{"compound": "ordered Hf₀.₇₅Zr₀.₂₅S₂", "space_group": "P3̄m1", "system": "on the lattice of Hf3TiS8", "method": "rev-vdW-DF2", "calculated minimum vertical band gap [eV]": 1.516}
{"compound": "rocksalt BiSc", "space_group": "Fm3̄m", "system": "-0.5% uniaxial strain along [111]", "method": "r2SCAN", "average DOS within approximately ±0.2 eV of the Fermi level [states/eV per atom]": 0.153, "mean carrier speed at the Fermi energy [10⁵ m/s]": 6.317, "ΔE vs. the undeformed cell [meV/atom]": -0.008, "σ (uniaxial, tension positive) [GPa]": -0.317}
{"compound": "LaYNb2O8", "space_group": "I-4", "method": "SevenNet-l3i5+D3(BJ) (machine-learned potential)", "lowest zone-centre optic mode frequency (negative when imaginary) [cm⁻¹]": 89.90}
{"compound": "BaSrHfZrO6", "space_group": "F-43m", "method": "PBEsol", "lattice constant a [Å]": 8.288, "crystal density [g/cm3]": 6.890, "average nearest-neighbor distance [Å]": 2.240}
{"compound": "ordered Sc₀.₅Al₀.₅N", "space_group": "R3̄m", "method": "SevenNet-0 (machine-learned potential)", "mean atomic volume [A^3/atom]": 10.0}
{"compound": "GaInNSb", "space_group": "P3m1", "system": "+0.5% biaxial strain in the (0001) plane", "method": "PBEsol", "strain along the (0001) plane normal [%]": -0.360}
{"compound": "ordered Sc₀.₂₅Ga₀.₅Al₀.₂₅N", "space_group": "P4̄2m", "system": "+1% biaxial strain in the (001) plane", "method": "PBEsol", "conduction-band effective mass [m0]": 0.26}
{"compound": "chalcopyrite ZnGeAs2", "space_group": "I-42d", "system": "+1% uniaxial strain along [001]", "method": "LDA", "remark": "without LO-TO splitting", "highest optical phonon frequency at Γ [cm⁻¹]": 277, "measured": "unstrained ZnGeAs2 (I-42d): highest zone-centre phonon = 276 cm⁻¹ (room-temperature micro-Raman)"}